Computed values

Within DFT-LDA, alpha-argentic fluoride (-2% [100] uniaxial strain) is found to have a V/N of 13.0 Å³/atom. Experiment gives unstrained AgF2 (Pbca) a volume of 13.59 Å³/atom (diffraction). Within GGA-PBE, HoNiCu5 [Pnma] is found to have a V/N of 14.1 Å³/atom. Within MACE-MPA-0 (machine-learned potential), Sr2TiSnO6 [I4/m, no. 87] is found to have a V/N of 12.9 Å³/atom. niobium monophosphide (NbP) [I41md, no. 109] (under biaxial strain of -3% in the (110) plane) was studied in r²SCAN, where its V/N equals 15.2 Å³/atom. FeCo2Sn3 [Cmmm] (-0.5% uniaxial strain along [100]) was studied in GGA-PBEsol, where its V/N equals 16.6 Å³/atom. Within GFN1-xTB (tight binding), Al4PAs2Sb [Pmm2, no. 25] (+0.5% [001] uniaxial strain) is found to have a V/N of 22.4 Å³/atom. Ga2BP3 [P3m1, no. 156] was studied in GGA-PBEsol, where its V/N equals 17.2 Å³/atom. Within GGA-PBEsol, BaSrHfZrO6 [F-43m, no. 216] is found to have a V/N of 14.2 Å³/atom. NbSiAs [P4/nmm] was studied in r²SCAN, where its V/N equals 16.2 Å³/atom. Experiment gives it a volume of 16.04 Å³/atom (diffraction). Within r²SCAN, mixed-valence perovskite CsAuI3 is found to have a V/N of 42.8 Å³/atom. Measurements on it find a volume of 41.49 Å³/atom (297 K, diffraction). Sc4Mn7Al [P-3m1, no. 164] (-1% [11-20] uniaxial strain) was studied in PET-OMAD-S (machine-learned potential), where its V/N equals 13.7 Å³/atom. Ga4PAs2Sb [Amm2, no. 38] (-1% [010] uniaxial strain) was studied in GGA-PBE, where its V/N equals 24.4 Å³/atom. Within GGA-PBEsol, HgZnSe2 [P3m1, no. 156] (under biaxial strain of -0.5% in the (0001) plane) is found to have a V/N of 25.4 Å³/atom. Within PET-OMat-S (machine-learned potential), RuB2 [Fddd] is found to have a V/N of 9.0 Å³/atom. Experiment gives RuB2 (Pmmn) a volume of 8.97 Å³/atom (diffraction). HfTiZr2S8 [C222] (-1.5% biaxial strain in the (100) plane) was studied in GFN1-xTB (tight binding), where its V/N equals 22.8 Å³/atom. BaAl2SnO6 [R32, no. 155] was studied in rigid-ion Morse (force field), where its V/N equals 11.1 Å³/atom. Within rev-vdW-DF2, Al2B2N3P [Pmm2, no. 25] is found to have a V/N of 11.8 Å³/atom. Within MACE-MPA-0 (machine-learned potential), GeSb2Se4 [I-4m2] is found to have a V/N of 26.5 Å³/atom. Within MACE-MPA-0 (machine-learned potential), MgPbF6 [P4/mmm, no. 123] (at 4.5 GPa) is found to have a V/N of 17.5 Å³/atom. Experiment gives MgPbF6 (R-3) at ambient pressure a volume of 13.88 Å³/atom (diffraction). TiS2 [P-3m1] (+3% biaxial strain in the (0001) plane) was studied in r2SCAN+rVV10, where its V/N equals 20.1 Å³/atom. Experimentally, unstrained TiS2 (P-3m1) has a volume of 18.96 Å³/atom (diffraction). Nb3Mo3PtAl [R3, no. 146] was studied in r²SCAN, where its V/N equals 16.3 Å³/atom. Within PET-OMAD-S (machine-learned potential), beta-InGaO3 is found to have a V/N of 12.4 Å³/atom. Experimentally, InGaO3 (P63/mmc) has a volume of 11.42 Å³/atom (diffraction). Within GGA-PBEsol, GeSi13 [R3, no. 146] is found to have a V/N of 20.2 Å³/atom. Y2ScGaN4 [R3m] was studied in MACE-MPA-0 (machine-learned potential), where its V/N equals 12.6 Å³/atom. Within GGA-PBEsol, Li2Ni3SbO8 [R-3m, no. 166] is found to have a V/N of 10.1 Å³/atom. B5P3As2 [R3m, no. 160] (+3% [0001] uniaxial strain) was studied in GFN1-xTB (tight binding), where its V/N equals 12.7 Å³/atom. ZrTi3O8 [P-4m2] (at 8 GPa) was studied in SevenNet-0 (machine-learned potential), where its V/N equals 12.0 Å³/atom. wurtzite MgO [P63mc] was studied in GGA-PBE, where its V/N equals 12.4 Å³/atom. When MgO (Fm-3m) is measured, the volume is 9.44 Å³/atom (diffraction). Within GGA-PBE, K2MoCl3Br3 [R3m, no. 160] is found to have a V/N of 30.8 Å³/atom. Within PET-OMat-S (machine-learned potential), Pt3PdGeSi3 [Pm] is found to have a V/N of 15.6 Å³/atom. InAl2PAs2 [Cm, no. 8] was studied in PBE+D3, where its V/N equals 24.0 Å³/atom. Sn2CSi [P21/m, no. 11] was studied in GGA-PBEsol, where its V/N equals 21.0 Å³/atom.